DFT results

- orthorhombic Ge2N2O (space group Imm2), -1% biaxial strain parallel to (100): r2SCAN+rVV10 theoretical direct gap E_g,dir 3.707 eV
- InAl2BP4 (space group Cm): HSE06@PBE theoretical direct gap E_g,dir 1.202 eV
- wurtzite indium arsenide (space group P63mc), +4.5% [0001]/[1-100] shear strain: r2SCAN0 (remark: doubtful) theoretical direct gap E_g,dir 1.360 eV; vs experiment: InAs (wurtzite, P63mc): band gap 0.44 eV (nanostructure, 300 K, polarized photocurrent spectroscopy)
- hexagonal La2YScO6 (space group P-6m2), -3% uniaxial deformation along [0001], cell otherwise fixed: hybrid DFT (HSE06) theoretical direct gap E_g,dir 3.037 eV, energy relative to the unstrained structure 20.30 meV atom⁻¹, axial stress under uniaxial loading (tensile positive) -11.09 GPa